- USbTe (space group P4/nmm): r²SCAN+rVV10 saturation magnetization 0.37 T, electron spin polarisation at ε_F 76 % [measured: saturation moment per atom 0.6433 μB (2 K, vibrating-sample magnetometry)]
- V2Si (space group Pnma): r²SCAN (remark: metallic, and in good metals electrons carry most of the heat) B/G 1.95, speed of sound (longitudinal) 7.81 km/s, transverse wave speed c_T 4.31 km/s, average sound velocity 4.81 km/s, Debye characteristic temperature 610 K, minimum lattice thermal conductivity 1.7 W/m·K
- Cu2F5 (space group C2/c): r²SCAN net magnetic moment μ 0.0 Bohr magnetons per atom
- AuSbSe (space group Pmn21): r²SCAN+rVV10 main component V_zz of the EFG tensor at Sb 22.0 ×10²¹ V/m², EFG asymmetry parameter η at the Sb site 0.00, Sb quadrupolar coupling magnitude 289 MHz, highest-frequency Sb NQR line 86.8 MHz, main component V_zz of the EFG tensor at Se 16.3 ×10²¹ V/m², EFG asymmetry parameter η at the Se site 0.20
- Sr2Au4GaSi3 (space group P-4m2): r²SCAN bulk elastic modulus 91 GPa
- Cs2WF6 (space group P-3m1): r²SCAN+U main component V_zz of the EFG tensor at F 8.07 ×10²¹ V/m², EFG asymmetry parameter η at the F site 0.34
- Y2InAl (space group Amm2): r²SCAN real permittivity ε′ at 633 nm -2.0, imaginary part of the relative permittivity at 633 nm 13
- Zn2InAs2 (space group P-3m1): r²SCAN ρ × λ (worst axis) 23.8 ×10⁻¹⁶ Ω m²